Simulation summary

r²SCAN predicts that monoclinic ScNi₃Ge₂ [C2/m] (remark: the magnetic order is undecided) has a total magnetic moment per atom of 0.05 μB/atom.
r²SCAN predicts that monoclinic Y₂RhZn(201̄) surface [P2₁/m] has a surface formation energy of 1.08 J/m².
r²SCAN gives orthorhombic V₁₂PtGe₃ [Pmmm] (remark: the magnetic order is undecided) a maximum on-site magnetic moment of 0.39 μB, a μ_0M_s of 0.00 T, a Fermi-level spin polarization magnitude of 0.00 % and an energy by which FM order is favored over the best competing order of -1 meV per magnetic atom.
HSE06, as a correction to r2SCAN gives triclinic AuSc₃O₆(001) surface [P1̄] (atoms: as cut) a HSE06 ionisation potential (IP) of 5.17 eV and an electron affinity χ calculated with HSE06 of 1.60 eV.
r²SCAN gives Sr16Al24O48Se3I [F-43m] a formation energy of -3.22 eV per atom.
the study of adsorption in HSE06+D4 (starting from r2SCAN's structures) predicts that orthorhombic WNiSi(210) surface [Pnma] has an O adsorption energy (HSE06+D4) of -0.96 eV.
r²SCAN gives tetragonal Gd₂BiO₂(103) surface [I4/mmm] a surface formation energy of 0.82 J/m².
G0W0@r2SCAN (with r2SCAN's spin-orbit coupling added) gives trigonal InSiTe₃ [P3̄1m] a calculated smallest direct gap from G0W0 with spin-orbit coupling of 1.32 eV and a calculated offset of the smallest direct gap above the band gap in G0W0 with SOC of 0.38 eV.
r2SCAN, averaged at 300 K, over all directions gives trigonal SrZn₄O₅ [P3m1] an average hole effective mass of 2.08 m₀.
HSE06 predicts that tetragonal TcGaSi [I4mm] has a calculated electronic band gap of 1.04 eV.
r2SCAN+rVV10 gives orthorhombic K₂AgVSe₄(013) surface [Fddd] a surface formation energy of 0.29 J/m².
HSE06 gives Ge3Sb4O12 [I-43d] a calculated min. direct gap of 4.77 eV.
r²SCAN gives monoclinic Zr₆Co₂N(001) surface [P2₁/c] (NM calculation) a WF of 3.26 eV.
HSE06 predicts that ScSbO4 [P21/c] has a formation energy of -2.41 eV per atom.
r²SCAN gives tetragonal Hf₅FeSb₂(110) surface [I4/mcm] a surface formation energy of 1.35 J/m².
r2SCAN+U gives rhombohedral La₃Mn₂Sb₃O₁₄(011̄2) surface [R3̄m] a VBM depth below vacuum of 3.67 eV.
Measurements on TiO2 (phase not stated) find a formation enthalpy of -218 kcal/mol (298 K). HSE06 predicts that ramsdellite TiO₂ [Pnma] has a formation energy of -3.15 eV per atom.
r2SCAN+rVV10 gives cubic In₇AlSb₈ [F4̄3m] a cell volume per atom of 33.9 Å^3/atom.
r²SCAN gives orthorhombic K₂SmF₅ [Pnma] a B_0 of 39 GPa.
a learned potential, on slabs that it relaxed and DFT didn't gives orthorhombic MgB₂O₄ [Pbcn] a weighted surface energy ⟨γ⟩ from the Wulff construction (slabs optimised with an ML potential, not with DFT) of 0.73 J/m², a fractional contribution of the dominant facet family to the Wulff surface area, using MLFF-relaxed rather than DFT-relaxed slabs of 43 %, a Wulff shape flatness (MLIP-relaxed slabs, no DFT relaxation) of 1.41, an equilibrium crystal shape (ECS) elongation from MLFF-relaxed slabs without DFT relaxation of 1.038 and a sphericity Ψ of the Wulff construction from slabs optimized with a machine-learned interatomic potential and not with DFT of 0.86.
HSE06 predicts that Zn6GeSi2Se12 [I-42m] has a calculated electronic band gap of 2.83 eV.
r²SCAN predicts that tetragonal Cu₄Be [I4/mmm] has a formation energy of -0.03 eV per atom.
Experimentally, VO(PO4) (Pnma) has a volume of 11.87 Å³/atom (diffraction). r2SCAN+rVV10 predicts that αII-VO(PO₄) has a cell volume per atom of 10.9 Å^3/atom.
an estimate of Ce³⁺'s light (r2SCAN+U ΔSCF and a learned potential's force constants) predicts that monoclinic Lu₄Al₂O₉ has an estimated Stokes shift for trivalent cerium of 0.19 eV and an estimated PL linewidth of each Ce(III) doublet component at T = 300 K of 184 meV.